[HSE06] Ni3Ti7 (space group #186): theoretical band gap E_g = 0.00 eV
[HSE06] LaPb (space group I41/amd), (001) surface, 5.5 Å film: theoretical band gap E_g = 0.00 eV
[HSE06] CuPdSr3, film with its surfaces parallel to the (010) planes, about 8 Å thick (on the ordered crystal's own axes), with Na for the outermost Sr: theoretical band gap E_g = 0.00 eV
[HSE06] ordered Hg0.6Zn0.4Te (space group #5), (100) surface plane, 20.0 Å film: theoretical band gap E_g = 1.35 eV
[HSE06] HfTi2C2 (space group R-3m), (11-20) surface, 7.9 Å film: theoretical band gap E_g = 0.00 eV
[r²SCAN] InBa2 (space group #62), (010) surface plane, 5.8 Å film: theoretical band gap E_g = 0.00 eV
[PBEsol+DMFT] AgCr2S4 (space group #12), (001) surface plane, 5.3 Å film: theoretical band gap E_g = 0.00 eV
[HSE06] Cu2YMg2Ge2 (space group #166): theoretical band gap E_g = 0.00 eV
[r²SCAN] AlZn3Ca2 (space group #8), (010) surface plane, 8.9 Å film: theoretical band gap E_g = 0.00 eV
[r²SCAN+rVV10] Ni3Ti5 (space group #123), (110) surface plane, 8.4 Å film: theoretical band gap E_g = 0.00 eV
[HSE06] Ca4SnGeTe6 (space group C2/m): theoretical band gap E_g = 1.51 eV
[HSE06] Y5Ru4Ni (space group P4/mmm), (110) surface, 7.1 Å film: theoretical band gap E_g = 0.00 eV
[HSE06] WSb2S (space group #12), (010) surface plane, 7.9 Å film: theoretical band gap E_g = 0.00 eV
[HSE06] BaBiCuS3 (space group Cmcm): theoretical band gap E_g = 2.34 eV
[r²SCAN] AgBa2LiP2 (space group #187): theoretical band gap E_g = 0.80 eV
[HSE06] CuCo2As2O8 (space group P-1), (001) surface, 6.2 Å film: theoretical band gap E_g = 2.87 eV
[HSE06] PbCdK2O4 (space group #10): theoretical band gap E_g = 2.13 eV
[vdW-DF3-opt1] Zr2PtNi2 (space group P4/mbm): theoretical band gap E_g = 0.00 eV
[PBEsol+DMFT] Ni5PdTe8 (space group #216): theoretical band gap E_g = 0.00 eV
[HSE12s] hexagonal diamond Si (space group P63/mmc): theoretical band gap E_g = 0.93 eV [experimental value: band gap = 1.2 eV (4-layer polytype, optical transmission)]
[HSE06] Rh3Ni4, (001) film, about 12 Å thick ({100} on the underlying cubic axes), with Co for the outermost Rh: theoretical band gap E_g = 0.00 eV
[HSEsol] SnHfSe4 (space group #11), 2D sheet, 1 layer: theoretical band gap E_g = 1.29 eV
[r²SCAN+rVV10] Cd2Mg2S3Te (space group #160), (11-20) surface plane, 8.4 Å film: theoretical band gap E_g = 2.16 eV
[vdW-DF-cx] Ca2ZnN2 (space group I4/mmm), (100) surface, 7.1 Å film: theoretical band gap E_g = 0.00 eV [experimental value: bulk Ca2ZnN2 (crystalline Ca2ZnN2, I4/mmm): band gap = 1.6 eV (powder)]